NiSiZr₄ (space group I422, no. 97)
functional: GGA-PBEsol
resistivity ρ at 300 K: 106.5 μΩ cm

Ag₃LaZn (space group Cm, no. 8)
functional: GGA-PBEsol
resistivity ρ at 300 K: 35.2 μΩ cm

AlCuW (space group Imma, no. 74)
functional: r²SCAN
resistivity ρ at 300 K: 26.2 μΩ cm

Al₂LaSi₂Y (space group P3̄m1, no. 164), same cell size and shape as CaLaAl₂Si₂
functional: GGA-PBEsol
resistivity ρ at 300 K: 25.9 μΩ cm

fcc Ag, ε = +1.6% along [111], all other strain components zero
functional: r²SCAN
resistivity ρ at 300 K: 1.9 μΩ cm
experiment: unstrained Ag (Fm-3m): resistivity = 1.62 μΩ cm (bulk)

Mg₃Si₂Sr₃Zn (space group P6̄2m, no. 189), same cell size and shape as Sr₃ZnAl₃Si₂
functional: GGA-PBEsol
resistivity ρ at 300 K: 56.6 μΩ cm

Ir₃LaNi₂ (space group P6/mmm, no. 191)
functional: r²SCAN
resistivity ρ at 300 K: 24.6 μΩ cm

AuCu₄Hf (space group F4̄3m, no. 216)
functional: GGA-PBEsol
resistivity ρ at 300 K: 28.0 μΩ cm

La₂PtZn (space group Amm2, no. 38)
functional: r²SCAN
resistivity ρ at 300 K: 72.1 μΩ cm

SrMgAg2Zn2 (space group P-3m1)
functional: r²SCAN
resistivity ρ at 300 K: 10.4 μΩ cm

AgIn₃La₂ (space group Cm, no. 8)
functional: r²SCAN
resistivity ρ at 300 K: 87.1 μΩ cm

NiSbSe (space group Pmn2₁, no. 31)
functional: GGA-PBEsol
resistivity ρ at 300 K: 22.4 μΩ cm

Mg₃Sc (space group P6₃/mmc, no. 194)
functional: r²SCAN
resistivity ρ at 300 K: 20.1 μΩ cm

Ir2PdZn4 (space group I4/mmm)
functional: GGA-PBEsol
resistivity ρ at 300 K: 7.2 μΩ cm

AsGa₂N (space group R3m, no. 160), external pressure of 3 GPa
functional: r²SCAN
resistivity ρ at 300 K: 45.8 μΩ cm

Al₃AuCuNiY₃ (space group P6̄, no. 174)
functional: r²SCAN
resistivity ρ at 300 K: 34.3 μΩ cm

NiPt₂Zn (space group Cmmm, no. 65)
functional: r²SCAN
resistivity ρ at 300 K: 9.4 μΩ cm

Mo₂TaTi (space group Cmmm, no. 65), same cell size and shape as TaWMo₂
functional: r²SCAN
resistivity ρ at 300 K: 21.0 μΩ cm

MgScTi (space group P3m1, no. 156)
functional: GGA-PBEsol
resistivity ρ at 300 K: 124.7 μΩ cm

CRuTi (space group Pmn2₁, no. 31)
functional: GGA-PBEsol
resistivity ρ at 300 K: 69.1 μΩ cm

NSc₂ (space group R3̄m, no. 166)
functional: GGA-PBEsol
resistivity ρ at 300 K: 23.7 μΩ cm

CaNNi (space group P4₂/mmc, no. 131)
functional: r²SCAN
resistivity ρ at 300 K: 4.0 μΩ cm

Ga₂Pt₂ScSr (space group P3̄m1, no. 164)
functional: r²SCAN
resistivity ρ at 300 K: 23.2 μΩ cm

WGeSi (space group C2/m)
functional: r²SCAN
resistivity ρ at 300 K: 16.1 μΩ cm

H₂PdZr₂ (space group I4/mmm, no. 139)
functional: GGA-PBEsol
resistivity ρ at 300 K: 34.1 μΩ cm

Al₂CuPt₃Y₂ (space group P3m1, no. 156)
functional: r²SCAN
resistivity ρ at 300 K: 23.8 μΩ cm

Al₂MoTi₂ (space group C2/m, no. 12)
functional: r²SCAN
resistivity ρ at 300 K: 49.0 μΩ cm

NbO (space group Pm3̄m, no. 221), external pressure of 2.5 GPa
functional: r²SCAN
resistivity ρ at 300 K: 17.6 μΩ cm
experiment: NbO (Pm-3m) at ambient pressure: resistivity = 21 μΩ cm (295 K)

BBaCu₂P (space group I4mm, no. 107)
functional: r²SCAN
resistivity ρ at 300 K: 60.2 μΩ cm

C₃Si₂Ta (space group P6₃mc, no. 186)
functional: GGA-PBEsol
resistivity ρ at 300 K: 97.5 μΩ cm

BaGaIrNi (space group R3m, no. 160)
functional: GGA-PBEsol
resistivity ρ at 300 K: 80.9 μΩ cm

L10 AlTi
functional: r²SCAN
resistivity ρ at 300 K: 16.7 μΩ cm
experiment: AlTi (phase not stated): resistivity = 48.5 μΩ cm (fused sample)